Simulation summary

1. cubic barium zirconate (Pm-3m): HSEsol calculated band-gap energy 4.7 eV; vs measured: band gap 5.0 eV (perovskite, powder, optical spectroscopy)